Computed values

Q: What does DFT-PBEsol give for face-centered cubic scandium?
A: The density ρ is 3.165 g/cm³, the mean nearest-neighbour distance is 3.219 Å, the unit cell dimension a is 4.552 Å and the shortest interatomic distance involving Sc is 3.219 Å.
Measurements on it find a = 4.541 Å (diffraction). Measurements on Sc (hexagonal, P63/mmc) find a density of 2.989 g/cm³.

Q: What does DFT-PBE give for monoclinic ordered Al0.5Ga1.5O3 (Cm)?
A: The density ρ is 5.204 g/cm³, the mean nearest-neighbour distance is 1.878 Å, the unit cell dimension a is 12.31 Å, the unit cell dimension b is 3.040 Å, the c-axis length is 5.839 Å and the angle between the a and c axes of the conventional cell is 104.0 °.

Task: estimate the DFT-r2SCAN result for In2PSb (P3m1).
Answer: density ρ 5.234 g/cm³, mean nearest-neighbour distance 2.644 Å, unit cell dimension a 4.404 Å, c-axis length 21.67 Å and P-site bond length averaged over the 4 nearest neighbours 2.628 Å

Task: estimate the DFT-PBEsol result for Fe2CoMn (R-3m) (remark: doubtful).
Answer: density ρ 9.123 g/cm³, mean nearest-neighbour distance 2.431 Å, unit cell dimension a 2.436 Å, c-axis length 23.97 Å and Mn-site bond length averaged over the 12 nearest neighbours 2.433 Å

Task: estimate the DFT-PBE result for rhombohedral Al4P2AsSb (R3m).
Answer: density ρ 3.215 g/cm³, mean nearest-neighbour distance 2.439 Å, unit cell dimension a 4.055 Å, c-axis length 39.89 Å and Al-site bond length averaged over the 4 nearest neighbours 2.490 Å

Task: estimate the DFT (LDA) result for tetragonal ordered Al0.5Ga0.5P (P-4m2).
Answer: density ρ 3.320 g/cm³, mean nearest-neighbour distance 2.343 Å, unit cell dimension a 3.830 Å, c-axis length 5.411 Å and P-site bond length averaged over the 4 nearest neighbours 2.344 Å

Task: estimate the DFT-PBEsol result for tetragonal BaPdO2 (P4/mmm).
Answer: density ρ 7.314 g/cm³, mean nearest-neighbour distance 2.226 Å, unit cell dimension a 4.088 Å and Ba-site bond length averaged over the 4 nearest neighbours 2.772 Å

Task: estimate the DFT-PBEsol result for orthorhombic ordered Ta1.5Nb1.5In (Pmm2).
Answer: density ρ 11.98 g/cm³, mean nearest-neighbour distance 2.678 Å, unit cell dimension a 5.207 Å, unit cell dimension b 5.316 Å, c-axis length 5.264 Å and In-site bond length averaged over the 12 nearest neighbours 2.942 Å